Computed values

| Compound | Symmetry | Method | Result | measured |
|---|---|---|---|---|
| MgNiTi2O6 | R-3, No. 148 | r2SCAN+U | calculated direct band gap 3.44 eV | - |
| RbSrBr3 | Cmcm, No. 63 | HSE06 | calculated direct band gap 5.66 eV | - |
| BaAg2O4 | Fmmm, No. 69 | HSE06 | calculated direct band gap 2.79 eV | - |
| KBiTi2O6 | I4mm, No. 107 | HSE06 | calculated direct band gap 4.31 eV; mass per unit volume 5.39 g/cm^3 | K0.5Bi0.5TiO3 (alloy, P4mm): optical gap = 3.01 eV (ceramic, direct, (αhν)^2 plot, UV-visible Tauc plot); K0.5Bi0.5TiO3 (alloy, tetragonal, P4mm): density = 5.77 g/cm³ (ceramic, 298 K, X-ray density, powder XRD Rietveld) |
| omeiite (OsAs2) | - | PBE | calculated direct band gap 0.89 eV | - |
| BaBiO(BO3) | C2/m, No. 12 | HSE06 | calculated direct band gap 3.90 eV | - |
| KBr·2H2O | I-42d, No. 122 | HSE06 | calculated direct band gap 5.69 eV | - |
| Si3N4 | P-43m, No. 215 | HSE06 | calculated direct band gap 4.30 eV | Si3N4 (cubic spinel, Fd-3m): band gap = 4.8 eV (powder, soft X-ray absorption and emission spectroscopy) |
| BaHgInF7 | P1, No. 1 | HSE06 | calculated direct band gap 4.96 eV; mass per unit volume 6.37 g/cm^3; ΔE vs. competing phases 41 meV/atom | - |
| NaV4O10 | P21/c | r2SCAN+U | calculated direct band gap 0.74 eV | - |
| Sr3Ga2As4 | C2/c, No. 15 | HSEsol | calculated direct band gap 1.42 eV; mass per unit volume 4.92 g/cm^3; ΔE vs. competing phases -8 meV/atom | density = 4.847 g/cm³ (single crystal, 200 K, calculated from X-ray cell) |
| MoCl3 | C2/m, No. 12 | PBE | calculated direct band gap 1.28 eV | - |
| rhombohedral CaUO4 | - | HSE06 | calculated direct band gap 4.16 eV | - |
| monoclinic AgO | - | HSE06 | calculated direct band gap 1.35 eV; mass per unit volume 7.35 g/cm^3 | density = 7.5 g/cm³ (298 K) |
| Y3BiO4Cl4 | R3m | r2SCAN+rVV10 | calculated direct band gap 3.99 eV | - |
| La2Cu2O5 | P42/m, No. 84 | r²SCAN | calculated direct band gap 1.02 eV | - |
| NaRuF6 | F-43m | r²SCAN | calculated direct band gap 2.15 eV | - |
| ZrO2 | P4/n, No. 85 | r²SCAN | calculated direct band gap 4.12 eV | ZrO2 (monoclinic, P21/c): smallest direct gap = 5.3 eV (electron energy loss spectroscopy) |
| LiGaS2 | I-42d, No. 122 | HSE06 | calculated direct band gap 4.13 eV | LiGaS2 (Pna21): band gap = 3.93 eV (300 K, optical absorption) |
| K2La2MnTe5 | Cm, No. 8 | r²SCAN | calculated direct band gap 1.61 eV | - |
| Cs2RbCuO2 | P42/mnm, No. 136 | HSE06 | calculated direct band gap 2.83 eV | - |
| Na2CeF6 | P321, No. 150 | HSE06 | calculated direct band gap 4.49 eV | - |
| ZnSiAsP | I212121, No. 24 | HSE06 | calculated direct band gap 1.84 eV | - |
| K2PdCl6 | I4/m, No. 87 | PBE | calculated direct band gap 1.31 eV | - |